| Crystal | Space group | System | Method | Remark | Cell volume per atom [Å^3/atom] | expt. |
|---|---|---|---|---|---|---|
| orthorhombic bromine trifluoride (BrF3) | Cmc21, no. 36 | - | rev-vdW-DF2 | doubtful | 16.3 | volume 16.07 Å³/atom (diffraction) |
| trigonal W2SSe2Te | P3m1, no. 156 | P3m1 atomic arrangement with 0% mixed pairs | PET-MAD-S 1.6+D3(BJ) (machine-learned potential) | - | 21.0 | - |